DFT results

## BiScS3 in Pnma
HSE06+D3 results
calculated bandgap energy: 2.4 eV

## NaCd2AlO4 in Pmn21
HSE06 hybrid DFT results
calculated bandgap energy: 3.0 eV

## Hf3GeO2(AsO4)4 in Cm
HSE06 hybrid DFT results
calculated bandgap energy: 4.9 eV

## Al16Hf7GeO40 in Pmm2
r2SCAN0 results
calculated bandgap energy: 7.8 eV

## Mg11Hg4SnTe16 in C222, treated as non-magnetic
HSEsol results
calculated bandgap energy: 0.4 eV

## BaGaAsO in Cmcm
HSE06 hybrid DFT results
calculated bandgap energy: 0.9 eV

## α-GeSe
an optimally tuned hybrid with spin-orbit coupling results
calculated bandgap energy: 1.4 eV
experimental value: band gap = 1.16 eV (orthorhombic)

## LaCo2As2 in I4/mmm
r2SCAN meta-GGA results
calculated bandgap energy: 0.0 eV

## ThIr4Pt8 in I4/mmm
r2SCAN meta-GGA results
calculated bandgap energy: 0.0 eV

## Zr4AlC3 in P63/mmc
HSE06 hybrid DFT results
calculated bandgap energy: 0.0 eV

## CsLiBeGeP4 in I-4
r2SCAN+rVV10 results
calculated bandgap energy: 1.8 eV

## Cd4ZnO5 in R3m
HSE06 hybrid DFT results
calculated bandgap energy: 1.1 eV
experimental value: Cd0.8Zn0.2O (alloy, Fm-3m): optical gap = 2.52 eV (film, Optical gap)

## Sr2AlNbO6 in Fm-3m
an optimally tuned hybrid with spin-orbit coupling results
calculated bandgap energy: 5.2 eV

## CuGa2O2(PO4) in C2/c
an optimally tuned hybrid with spin-orbit coupling results
calculated bandgap energy: 5.2 eV

## ScZr3N in Pm-3m
HSE06 hybrid DFT results
calculated bandgap energy: 0.0 eV

## Ca5V3O13 in P-6
HSE06 hybrid DFT results
calculated bandgap energy: 4.0 eV